DFT results

half-Heusler CoNbSn, +0.75% biaxial strain in the (001) plane / DFT (PBE) / theoretical band gap: 0.97 eV
wurtzite mercury selenide, on the lattice of CdSe / HSE06 hybrid DFT / theoretical band gap: 0.00 eV [measured: unstrained HgSe (F-43m): band gap 0.0 eV (zero-gap material)]
AgHg2InSe4 (Cm, No. 8) / HSE06 hybrid DFT (remark: doubtful: the step to a band edge, which was taken from another method's bands, may not hold here) / theoretical band gap: 0.00 eV
barium hydride (P-62m, No. 189) / HSE06@PBE / theoretical band gap: 4.16 eV
Ga3InN4 (R-3m), at 20 GPa / vdW-DF-cx / theoretical band gap: 0.91 eV [measured: In0.25Ga0.75N (alloy, wurtzite, P63mc): band gap 2.71 eV (film, spectroscopic ellipsometry)]
Ga2InP3 (I-4m2, No. 119), +2.25% biaxial strain in the (110) plane / HSE06@PBE / theoretical band gap: 1.76 eV
As2S3, sheet / DFT (PBE) / theoretical band gap: 1.00 eV
VS2 (P-3m1), +3.6% biaxial strain in the (0001) plane / r2SCAN+rVV10 / theoretical band gap: 0.00 eV
Co2NiSi6 (I4/mmm, No. 139), +2% uniaxial strain along [100] / r2SCAN meta-GGA / theoretical band gap: 0.00 eV
BInN2 (R32, No. 155), at 8 GPa / TPSS / theoretical band gap: 0.00 eV
cubic perovskite NbO3Sr (Pm-3m, No. 221) / RPBE / theoretical band gap: 0.00 eV
NiPRe (P-62m, No. 189), on the lattice of MnNiP / DFT (PBE) / theoretical band gap: 0.00 eV
In2S2SnTe2 (I-4m2, No. 119) / SCAN / theoretical band gap: 0.00 eV
ordered FeSe0.75Te0.25, nanosheet / DFT (PBEsol) (remark: doubtful) / theoretical band gap: 0.00 eV
rubidium chloride (Fm-3m, No. 225), on the lattice of KCl / HSE06@PBE / theoretical band gap: 6.82 eV [measured: unstrained RbCl (Fm-3m): band gap 8.3 eV]
Au3Cd2Pd2Si3 (P2/m, No. 10) / DFT (PBEsol) / theoretical band gap: 0.00 eV
Al2N4ScY (Pmm2, No. 25), -1.5% biaxial strain in the (100) plane / LAK / theoretical band gap: 1.47 eV
rock-salt CaTe (Fm-3m) / DFT (PBEsol) / theoretical band gap: 1.35 eV [measured: optical gap 4.1 eV]
lithium bismuthide (P63/mmc, No. 194) / HSE06@PBE / theoretical band gap: 0.83 eV [measured: Li3Bi (Fm-3m): band gap 0.7 eV (thermal gap)]
C2Ni3Ru3Sc2 (P-4m2, No. 115) / revPBE / theoretical band gap: 0.00 eV
half-Heusler BiDyPt / HSEsol / theoretical band gap: 0.00 eV
ordered Mg0.5Zn0.5O (P3m1, No. 156), P3m1 order with 33% unlike pairs / DFT (PBEsol) / theoretical band gap: 1.39 eV [measured: Mg0.5Zn0.5O (alloy): band gap 4.5 eV (film)]
rhombohedral KNbO3 (R3m), +1% uniaxial strain along [11-20], other dimensions held / GW (G0W0 from PBE) / theoretical band gap: 3.91 eV
Zr2SnHfO8 (I-42m), on the lattice of Zr2SnGeO8 / HSE06 hybrid DFT / theoretical band gap: 5.38 eV
ordered Ba0.5Sr0.5HfO3 (Fm-3m, No. 225) / DFT (PBE) / theoretical band gap: 3.76 eV
MgZn3O4 (P3m1), -2.4% biaxial strain in the (11-20) plane / PBEsol+U / theoretical band gap: 1.70 eV [measured: MgZn3O4 (alloy, P63mc): band gap 3.83 eV (film, optical absorption)]
ordered WS0.5Se1.5 (P3m1, No. 156) / GFN1-xTB (tight binding) / theoretical band gap: 1.40 eV
β-indium monoselenide / HSE06@PBE / theoretical band gap: 0.99 eV [measured: band gap 1.34 eV (12 K, photoluminescence)]
ordered Hf0.2Zr0.8N (Immm, No. 71) / r2SCAN meta-GGA / theoretical band gap: 0.00 eV
ScIn3O6 (R3), -2% uniaxial strain along [0001] / DFT (PBEsol) / theoretical band gap: 2.11 eV
PtSe, nanosheet / LDA+SOC / theoretical band gap: 0.00 eV
In4ScAl3N8 (Cm) / DFT (PBE) / theoretical band gap: 0.98 eV